DFT (PBEsol) run on Fe7Co (Im-3m), -3% uniaxial strain along [110] finished: average DOS within approximately ±0.2 eV of the Fermi level = 0.786 states/eV per atom, spin polarization ratio near the Fermi energy = 27.37 %, largest local spin magnetic moment μ_spin = 2.452 Bohr magnetons
DFT (PBE) run on Ni5S8 (C2/m) finished: ρ = 4.522 g cm⁻³, mean nearest-neighbor separation = 2.266 angstrom, cell parameter a = 10.12 angstrom, lattice parameter b = 6.779 angstrom, c-axis lattice parameter = 7.669 angstrom, β angle of the conventional unit cell = 129.9 degrees
PET-OMat-S+D3(BJ) (machine-learned potential) run on rhombohedral LaAlO₃ (R3̄c), biaxial ε_∥ = +1%, (0001) plane finished: volume = 11.0 Å^3/atom [observed: unstrained LaAlO3 (R-3c): volume 11.05 Å³/atom (diffraction)]
DFT (PBE) run on Ba3Ti2SnO9 (Cmmm) finished: volume = 13.5 Å^3/atom
HSE06@PBE run on SnGeO₄ (P2₁/c), +1.6% (001) biaxial strain, out-of-plane dimension fixed finished: computed lowest direct bandgap = 2.032 eV
DFT (PBE) run on PtNiSi₂ (Pmn2₁), under uniaxial strain of -1.5% in the [010] direction finished: volume = 13.8 Å^3/atom
optB88-vdW run on Ba₂TiNbO₆ (P4/mmm), biaxial ε_∥ = +1%, (001) plane finished: computed energy band gap = 0.00 eV
SCAN run on TiTaRu₂ (P4/mmm), under uniaxial strain of +1% in the [001] direction finished: volume = 14.8 Å^3/atom
r2SCAN+D3(BJ) run on NbW₂MoSe₈ (Pmm2) finished: E_f = -0.74 eV/atom
DFT (PBEsol) run on YLuAl₂O₆ (P3̄m1), under uniaxial strain of +1.2% in the [0001] direction finished: volume = 11.5 Å^3/atom
r2SCAN meta-GGA run on ScNbInC (P6̄m2) finished: average DOS within approximately ±0.2 eV of the Fermi level = 0.302 states/eV per atom
DFT (PBEsol) run on MgGeN₂ (P3m1), biaxial ε_∥ = -0.8%, (0001) plane finished: cell parameter a = 3.183 angstrom, c-axis lattice parameter = 5.390 angstrom, ρ = 4.386 g cm⁻³, mean nearest-neighbor separation = 1.869 angstrom, shortest bond length from Mg to its first coordination sphere = 1.979 angstrom, first-shell Mg bond distance (max.) = 2.146 angstrom [observed: unstrained MgGeN2 (Pna21): density 4.41 g/cm³ (X-ray density, X-ray powder diffraction)]
PBE+D3(BJ) run on Al₃Te₄ (Fd3̄m) finished: average DOS within approximately ±0.4 eV of the Fermi level = 0.268 states/eV per atom
DFT (PBEsol) run on BaCaZr₂O₆ (P4/mmm) finished: ρ = 5.331 g cm⁻³, mean nearest-neighbor separation = 2.227 angstrom, cell parameter a = 4.141 angstrom, c-axis lattice parameter = 8.278 angstrom, minimum distance from Zr to any other atom = 2.027 angstrom
DFT (PBE) run on γ-ZrH (P4₂/mmc), at 3 GPa finished: (V − V_0)/V_0 = -2.478 %
r2SCAN meta-GGA run on WRu2IrO8 (Imm2), at 10 GPa finished: computed energy band gap = 0.00 eV
DFT (PBE) run on HfZr₂O₆ (C2), under uniaxial strain of -1.2% in the [100] direction finished: strain energy E_s = 0.426 meV per atom, uniaxial stress (+ tensile, − compressive) = -0.453 GPa
DFT (PBEsol) run on 3C-SiC (F4̄3m), biaxial ε_∥ = +2%, (001) plane finished: volume = 10.6 Å^3/atom [observed: unstrained SiC (F-43m): volume 10.35 Å³/atom (diffraction)]
rev-vdW-DF2 run on Ge₂SeS (Pmc2₁), biaxial ε_∥ = +2.4%, (001) plane finished: volume = 23.1 Å^3/atom
DFT (PBE) run on MgCdZn₂O₄ (Pm), under uniaxial strain of +2.4% in the [010] direction finished: volume = 13.5 Å^3/atom
DFT (PBEsol) run on GeSe, sheet finished: mean 2D Young's modulus = 47.09 N/m
MACE-MPA-0 (machine-learned potential) run on MgZn₃Se₄ (Pm) finished: E_f = -0.85 eV/atom
DFT (PBE) run on Sn₄Ge₃Si₃ (Imm2), under uniaxial strain of +1.5% in the [001] direction finished: volume = 27.6 Å^3/atom
DFT (PBEsol) run on Cd₂HgZnS₄ (P3m1), under uniaxial strain of -2% in the [112̄0] direction finished: strain energy E_s = 1.672 meV per atom, uniaxial stress (+ tensile, − compressive) = -1.064 GPa
DFT-LDA run on MoSn₂S₆ (R3̄), under uniaxial strain of -0.5% in the [0001] direction finished: computed energy band gap = 0.00 eV
DFT (PBEsol) run on Li2Ag3 (I4/mmm), +1.6% biaxial strain in the (001) plane finished: strain energy E_s = 1.336 meV per atom, avg. in-plane stress (+ = tension) = 0.920 GPa
LDA (VWN) run on Pb₂MgS₂Se (P3̄m1), biaxial ε_∥ = +1%, (0001) plane finished: computed energy band gap = 0.34 eV
PBE+D3(BJ) run on LaInGa (P-6m2), -0.75% biaxial strain in the (10-10) plane finished: average DOS within approximately ±0.2 eV of the Fermi level = 0.521 states/eV per atom, avg. Fermi velocity v_F = 5.443 10⁵ m/s
MACE-MPA-0 (machine-learned potential) run on LuCo₄Ni (P6̄m2) finished: K_0 = 165 GPa
DFT (PBE) run on CoFe (R3̄m) finished: net spin moment = 2.01 μB/atom [observed: CoFe (Pm-3m): saturation moment per atom 2.42 μB (ordered alloy)]
DFT (PBEsol) run on GaNbC₂ (P6₃mc), +3% (112̄0) biaxial strain, out-of-plane dimension fixed (remark: doubtful) finished: strain energy E_s = 23.21 meV per atom
r2SCAN meta-GGA run on BaCoCO₂ (P4/mmm) finished: average DOS within approximately ±0.2 eV of the Fermi level = 0.513 states/eV per atom, spin polarization ratio near the Fermi energy = -46.64 %, largest local spin magnetic moment μ_spin = 1.405 Bohr magnetons